Computed values

## N1 Ta1 W1 in P3m1, no. 156
PET-OMAD-S (machine-learned potential) results
shear modulus (Hill average): 90.60 GPa
Young's modulus (Hill average): 247.2 GPa
elastic constant C11: 410.1 GPa
elastic constant C12: 207.8 GPa
elastic constant C13: 269.4 GPa
elastic constant C33: 438.8 GPa

## Pt2GeSi in P21/m
MACE-MPA-0 (machine-learned potential) results
shear modulus (Hill average): 56.29 GPa
Young's modulus (Hill average): 152.2 GPa

## AgY2Ge2 in P4/mbm
PET-OMat-S (machine-learned potential) results
shear modulus (Hill average): 45.99 GPa
Young's modulus (Hill average): 115.6 GPa
elastic constant C11: 115.2 GPa
elastic constant C12: 59.47 GPa
elastic constant C13: 57.71 GPa
elastic constant C33: 133.6 GPa

## CsGeClI2 in P4/mmm
r2SCAN results
shear modulus (Hill average): 13.81 GPa
Young's modulus (Hill average): 34.60 GPa
elastic constant C11: 50.14 GPa
elastic constant C12: 5.64 GPa
elastic constant C13: 11.89 GPa

## As2 Ga3 P1 in P3m1, no. 156
GFN1-xTB (tight binding) results
shear modulus (Hill average): 31.59 GPa
Young's modulus (Hill average): 80.76 GPa
elastic constant C11: 108.0 GPa
elastic constant C12: 41.12 GPa
elastic constant C13: 33.65 GPa
elastic constant C33: 113.5 GPa

## antifluorite Mg2Ge in Fm-3m, no. 225
LDA results
shear modulus (Hill average): 45.26 GPa
Young's modulus (Hill average): 107.2 GPa
elastic constant C11: 118.8 GPa
elastic constant C12: 25.66 GPa
elastic constant C44: 44.40 GPa
experimental value: shear modulus 46.8 GPa (Voigt average from measured stiffnesses), C11 117.9 GPa (sound velocities), C12 23 GPa, C44 47 GPa (single crystal, 298 K, adiabatic)

## MnCoPt6 in P4/mmm
PET-OMat-S (machine-learned potential) results
shear modulus (Hill average): 74.75 GPa
Young's modulus (Hill average): 199.7 GPa
elastic constant C11: 269.0 GPa
elastic constant C12: 171.0 GPa
elastic constant C13: 168.1 GPa
elastic constant C33: 267.1 GPa

## Al1 Ga1 In2 O4 in P-31m, no. 162
MACE-MPA-0 (machine-learned potential) results
shear modulus (Hill average): 64.44 GPa
Young's modulus (Hill average): 165.7 GPa
highest zone-centre vibration of the computed cell: 582.8 cm⁻¹
energy relative to the P-3m1 order: -2.215 meV/atom

## Cd1 Hg1 Se2 in P-4m2, no. 115
Stillinger-Weber (force field) results
shear modulus (Hill average): 24.59 GPa
Young's modulus (Hill average): 63.81 GPa
elastic constant C11: 88.18 GPa
elastic constant C12: 29.80 GPa
elastic constant C13: 39.72 GPa
elastic constant C33: 78.27 GPa

## Al2 C3 Zr5 in R-3m, no. 166
PET-OMat-S (machine-learned potential) results
shear modulus (Hill average): 92.57 GPa
Young's modulus (Hill average): 224.4 GPa
elastic constant C11: 265.7 GPa
elastic constant C12: 76.45 GPa
elastic constant C13: 59.34 GPa
elastic constant C33: 249.3 GPa

## Ge1 Si1 in P63/mmc, no. 194
MACE-MPA-0 (machine-learned potential) results
shear modulus (Hill average): 21.51 GPa
Young's modulus (Hill average): 59.00 GPa
energy relative to the Imm2 structure: 337.5 meV/atom

## fcc Ir
PET-OMat-S (machine-learned potential) results
shear modulus (Hill average): 214.3 GPa
Young's modulus (Hill average): 529.8 GPa
elastic constant C11: 558.2 GPa
elastic constant C12: 222.5 GPa
elastic constant C44: 252.3 GPa
experimental value: shear modulus 210 GPa (fcc), Young's modulus 528 GPa (fcc, 293 K), C11 596 GPa (0 K), C12 249 GPa (fcc), C44 270 GPa (0 K)

## La1 Na1 O6 Sn2 in P4/mmm, no. 123
PBEsol results
shear modulus (Hill average): 79.71 GPa
Young's modulus (Hill average): 205.0 GPa
elastic constant C11: 301.7 GPa
elastic constant C12: 74.72 GPa
elastic constant C13: 97.63 GPa

## N5 Ti4 Zr1 in R-3m, no. 166
PET-OMat-S (machine-learned potential) results
shear modulus (Hill average): 147.7 GPa
Young's modulus (Hill average): 373.2 GPa
elastic constant C11: 446.8 GPa
elastic constant C12: 157.2 GPa
elastic constant C13: 180.3 GPa
elastic constant C33: 433.7 GPa

## Cu3Au-type NiPt3
EAM (force field) results
shear modulus (Hill average): 74.23 GPa
Young's modulus (Hill average): 203.7 GPa
elastic constant C11: 332.8 GPa
elastic constant C12: 231.6 GPa
elastic constant C44: 95.95 GPa
Poisson's ratio (Hill average): 0.372

## Co5 Pd2 in C2/m, no. 12
EAM (force field) results
shear modulus (Hill average): 54.41 GPa
Young's modulus (Hill average): 148.4 GPa
Poisson's ratio (Hill average): 0.364
longitudinal speed of sound in a polycrystal: 5.110 km/s
transverse speed of sound in a polycrystal: 2.363 km/s
elastic Debye temperature: 342.8 K

## Cd2 S7 Se1 Zn6 in Cm, no. 8
Stillinger-Weber (force field) results
shear modulus (Hill average): 33.39 GPa
Young's modulus (Hill average): 87.58 GPa
Poisson's ratio (Hill average): 0.311
longitudinal speed of sound in a polycrystal: 5.231 km/s
transverse speed of sound in a polycrystal: 2.738 km/s
elastic Debye temperature: 328.2 K

## Mg4SnSiO8 in C2/m
MACE-MPA-0 (machine-learned potential) results
shear modulus (Hill average): 73.72 GPa
Young's modulus (Hill average): 188.7 GPa
Poisson's ratio (Hill average): 0.280
longitudinal speed of sound in a polycrystal: 7.750 km/s
transverse speed of sound in a polycrystal: 4.286 km/s
elastic Debye temperature: 639.4 K

## Al1 Ga1 In2 Sb4 in Pmm2, no. 25
LDA results
shear modulus (Hill average): 25.85 GPa
Young's modulus (Hill average): 66.34 GPa

## B2 AuY in Pm-3m
PET-OMat-S (machine-learned potential) results
shear modulus (Hill average): 26.44 GPa
Young's modulus (Hill average): 71.58 GPa
elastic constant C11: 111.4 GPa
elastic constant C12: 66.68 GPa
elastic constant C44: 29.57 GPa
Poisson's ratio (Hill average): 0.354

## TiP in Fm-3m
PET-OMAD-S (machine-learned potential) results
shear modulus (Hill average): 75.39 GPa
Young's modulus (Hill average): 192.8 GPa
elastic constant C11: 328.5 GPa
elastic constant C12: 53.49 GPa
elastic constant C44: 49.23 GPa
Poisson's ratio (Hill average): 0.279

## rock-salt GaN in Fm-3m
PBEsol results
shear modulus (Hill average): 153.5 GPa
Young's modulus (Hill average): 377.2 GPa
elastic constant C11: 355.0 GPa
elastic constant C12: 170.0 GPa
elastic constant C44: 215.6 GPa
experimental value: GaN (P63mc): shear modulus 123 GPa (isotropic average of measured elastic constants), Young's modulus 294 GPa

## rock-salt KCl in Fm-3m, no. 225
PBEsol results
shear modulus (Hill average): 9.99 GPa
Young's modulus (Hill average): 25.41 GPa
elastic constant C11: 43.60 GPa
elastic constant C12: 6.12 GPa
elastic constant C44: 6.37 GPa
experimental value: shear modulus 9.3 GPa, Young's modulus 24.1 GPa, C11 40.69 GPa (cubic, single crystal, 298 K), C12 6.9 GPa (sylvite, single crystal, 298 K), C44 6.3 GPa (cubic, single crystal)

## Au1 In3 Ni2 in Cmmm, no. 65
PET-OMat-S (machine-learned potential) results
shear modulus (Hill average): 35.79 GPa
Young's modulus (Hill average): 95.42 GPa